optB86b-vdW predicts that ordered Cu₄Sn₀.₅Si₀.₅ [P4/m, no. 83] has a ΔEf of -0.01 eV atom⁻¹.

WC gives TlZnCsH₄ [I4mm, no. 107] a ΔEf of 0.03 eV atom⁻¹.

DFT (PBEsol) predicts that InCs₃Cl₆ [R-3, no. 148] has a ΔEf of -1.73 eV atom⁻¹.

WC predicts that Al₂Cd₂SiGeN₆ [P1, no. 1] (remark: doubtful: it includes the strain energy of another functional's geometry) has a ΔEf of -0.74 eV atom⁻¹.

DFT (PBEsol) gives HgSr₂F₆ [Immm, no. 71] a ΔEf of -3.10 eV atom⁻¹.

DFT (PBEsol) predicts that Rb2Cs2Zn4AsP3 [Cm] has a ΔEf of -0.41 eV atom⁻¹.

PET-OMat-S (machine-learned potential) predicts that ordered GaP₀.₂₅As₀.₇₅ [Pmm2, no. 25] has a ΔEf of -0.35 eV atom⁻¹.

DFT-LDA gives Cu₄AlTa [F-43m, no. 216] (remark: doubtful: it includes the strain energy of another functional's geometry) a ΔEf of 0.05 eV atom⁻¹.

MACE-MPA-0 (machine-learned potential) gives Zn2PtO4 [Cmmm] a ΔEf of -1.11 eV atom⁻¹.

DFT (PBEsol) predicts that Sn₂CdMgP₄ [I-4, no. 82] has a ΔEf of -0.19 eV atom⁻¹.

rVV10 predicts that Ge3ScGaTe6 [R3m] has a ΔEf of -0.36 eV atom⁻¹.

AM05 predicts that GaZnBa [P6₃/mmc, no. 194] has a ΔEf of -0.27 eV atom⁻¹.

DFT (PBEsol) predicts that AlBP₂ [P3m1, no. 156] has a ΔEf of -0.22 eV atom⁻¹.

r2SCAN meta-GGA predicts that Zn₂Ni₃Mo [P4/mmm, no. 123] has a ΔEf of -0.16 eV atom⁻¹.

DFT-LDA gives LaInO [P4/nmm] (remark: doubtful: it includes the strain energy of another functional's geometry) a ΔEf of -2.24 eV atom⁻¹.

DFT (PBEsol) gives Ga₂AgAu₂La [P-3m1, no. 164] a ΔEf of -0.54 eV atom⁻¹.

DFT (PBEsol) predicts that Zn₂Hg₂Se₃Te [Pm, no. 6] has a ΔEf of -0.36 eV atom⁻¹.

PET-OMAD-S (machine-learned potential) gives chalcopyrite AlAgSe₂ a ΔEf of -0.57 eV atom⁻¹.

r²SCAN+D3(BJ) gives Zn₃Cd₃S₂Te₄ [Cm, no. 8] a ΔEf of -0.59 eV atom⁻¹.

TPSS gives GePb₉ [R3m, no. 160] (remark: doubtful: it includes the strain energy of another functional's geometry) a ΔEf of 0.37 eV atom⁻¹.

SOGGA predicts that GaB₃N₂As₂ [Imm2, no. 44] (remark: doubtful: it includes the strain energy of another functional's geometry) has a ΔEf of 0.20 eV atom⁻¹.

DFT-LDA predicts that Rh3Ni [P-6m2] (remark: not the ground state; doubtful) has a ΔEf of 0.08 eV atom⁻¹.

r2SCAN meta-GGA predicts that AgTaCl6 [R-3] has a ΔEf of -1.36 eV atom⁻¹.

r²SCAN+D3(BJ)-ATM gives InCaO₂Cl [C2/m, no. 12] a ΔEf of -2.42 eV atom⁻¹.

HSE06 hybrid DFT predicts that Ga₃InSb₃As [Pm, no. 6] has a ΔEf of -0.27 eV atom⁻¹.

HSE06 hybrid DFT predicts that Heusler SnRu₂Ti has a ΔEf of -0.85 eV atom⁻¹.

HSE06 hybrid DFT predicts that ordered Hf₀.₇₅Zr₀.₂₅N [P4/mmm, no. 123] has a ΔEf of -1.78 eV atom⁻¹.

vdW-DF-cx predicts that alpha-Al₃Y has a ΔEf of -0.46 eV atom⁻¹. As measured, Al3Y (P63/mmc) has a formation enthalpy of -185.6 kJ/mol (Calvet calorimetry).

vdW-DF2 gives TiMoCu [P4/nmm] a ΔEf of -0.16 eV atom⁻¹.

r²SCAN+SOC predicts that Mo₂WNbTa₂ [Cmmm, no. 65] has a ΔEf of -0.14 eV atom⁻¹.

DFT (PBEsol) gives Ca3In2Al [P4/mmm] a ΔEf of -0.40 eV atom⁻¹.

HSE06 hybrid DFT predicts that SnNi₃ [P6₃/mmc, no. 194] has a ΔEf of -0.16 eV atom⁻¹. In the lab, it shows a formation enthalpy of -93.8 kJ/mol, or -0.243 eV/atom (LT, 298 K).